DFT results

Measurements on WSe2 (P63/mmc) at ambient pressure find a thermal conductivity of 40 W/(m K) (in the basal plane, 295 K, time-domain thermoreflectance) and a thermal conductivity of 2.45 W/(m K) (along c, 295 K, time-domain thermoreflectance). According to r2SCAN+D3(BJ), 2H-tungsten(IV) selenide (at 1 GPa) has a lowest zone-center optical phonon frequency (negative if imaginary) of 25.65 cm-1, a directionally averaged lattice thermal conductivity κ$_{L}$ at 300 K of 41.23 W m-1 K-1, a lattice thermal conductivity perpendicular to the c axis at 300 K of 59.53 W m-1 K-1, a c-axis κ$_{lat}$ at 300 K of 4.636 W m-1 K-1 and a mean κ$_{lat}$ of the monoisotopic crystal at T = 300 K of 44.64 W m-1 K-1.

At the r2SCAN level, BaCu$_{2}$Se$_{2}$ (space group No. 139) shows an E$_{f}$ of -1.02 eV atom⁻¹.

At the MACE-MPA-0 (machine-learned potential) level, Hf3TaCN3 (space group Pmmm) (remark: without LO-TO splitting) shows a highest phonon wavenumber at q = 0 (without LO–TO splitting) of 569 cm-1.

At the PET-OMAD-S (machine-learned potential) level, zirconium monogermanide (space group No. 63) shows a V/N of 18.3 A^3/atom.

Experimentally, AlP (zincblende, F-43m) has a zone-centre TO phonon of 439.4 cm⁻¹ (single crystal). According to r2SCAN, B1 aluminium phosphide (remark: without LO-TO splitting) has a highest phonon wavenumber at q = 0 (without LO–TO splitting) of 223 cm-1.

At the PET-MAD-S 1.6 (machine-learned potential) level, CNbSnTa (space group No. 164) shows a bulk elastic modulus of 133 GPa.

At the HISS level, InPt$_{3}$ (space group No. 194) (remark: doubtful: it includes the strain energy of another functional's geometry) shows an energy difference ΔE with respect to the Pm$\bar{3}$m phase of 66.61 meV atom⁻¹.

At the PBEsol level, Co$_{6}$Sc$_{3}$Ti$_{2}$Zr (space group No. 65) (remark: doubtful: two programs disagree under PBEsol) shows a net magnetization of 0.24 μB/atom.

At the PBEsol+SOC level, In$_{2}$SiZr (space group No. 139) shows a N(E) within ~0.2 eV of E$_{F}$ of 0.565 states/eV per atom and a Fermi-surface average of v$_{F}$ of 5.095 10⁵ m/s.

At the rev-vdW-DF2 level, CuPd$_{2}$Zn$_{6}$ (space group No. 189) shows a V/N of 14.2 A^3/atom.

According to LDA, IrCu2Al (space group F-43m) has a V/N of 12.4 A^3/atom.

According to PBEsol, HfNb3C4 (space group Cmmm) (remark: without LO-TO splitting) has a highest phonon wavenumber at q = 0 (without LO–TO splitting) of 695 cm-1.

At the MACE-MPA-0 (machine-learned potential) level, GeMgSe$_{3}$ (space group No. 148) shows a V/N of 23.3 A^3/atom.

According to r2SCAN, As$_{7}$B$_{3}$Ga$_{4}$ (space group No. 160) (remark: without LO-TO splitting) has a highest phonon wavenumber at q = 0 (without LO–TO splitting) of 647 cm-1.

According to SevenNet-l3i5+D3(BJ) (machine-learned potential), FLiO$_{3}$Se (space group No. 12) (on the lattice of LiSO3F) has a lowest zone-center optical phonon frequency (negative if imaginary) of 52.83 cm-1.

At the MACE-MPA-0 (machine-learned potential) level, Ba5Ga (space group P4/mmm) shows a lowest zone-center optical phonon frequency (negative if imaginary) of 25.02 cm-1.

Experiment gives unstrained BiInO3 (Pna21) a volume of 13.99 Å³/atom (diffraction). At the PBEsol level, bismuth indate (space group No. 33) (+2.4% biaxial strain in the (001) plane) shows a V/N of 14.2 A^3/atom.

According to HSE06, TiV2Si2C5 (space group P3m1) (on the lattice of TiNb2Si2C5) (remark: without LO-TO splitting) has a highest phonon wavenumber at q = 0 (without LO–TO splitting) of 736 cm-1.

According to PET-MAD-S 1.6+D3(BJ) (machine-learned potential), thorianite (thorium oxide) (-0.75% uniaxial strain along [111]) has an E(ε) − E(0) of 0.361 meV atom⁻¹ and a longitudinal stress in uniaxial tension (+) or compression (−) of -1.157 GPa.

Experiment gives unstrained TiPd3 (Pm-3m) a = 3.82 Å (diffraction). According to r2SCAN, L12 TiPd3 (space group Pm-3m) (-1.5% biaxial strain in the (111) plane) has a unit cell dimension a of 3.867 Å, a crystallographic density D$_{x}$ of 10.54 g/cm³, a mean nearest-neighbour distance of 2.711 Å, a shortest Pd–X distance (X in the first shell) of 2.711 Å, a maximum first-shell bond length around palladium of 2.758 Å and an out-of-plane strain normal to (111) of 1.019 %.

At the vdW-DF2 level, AgPt$_{2}$Zn (space group No. 123) (at 6 GPa) shows a N(E) within ~0.2 eV of E$_{F}$ of 0.347 states/eV per atom.

According to r2SCAN, CaMgTe$_{2}$ (space group No. 166) has a V/N of 29.3 A^3/atom.

According to TASK, Mg2Ge (space group P-62m) has a N(E) within ~0.2 eV of E$_{F}$ of 0.086 states/eV per atom.

At the HSE06 level, As$_{6}$Ga$_{7}$P (space group No. 119) (on the lattice of Ga7PSb6) shows a calculated energy gap of 0.00 eV.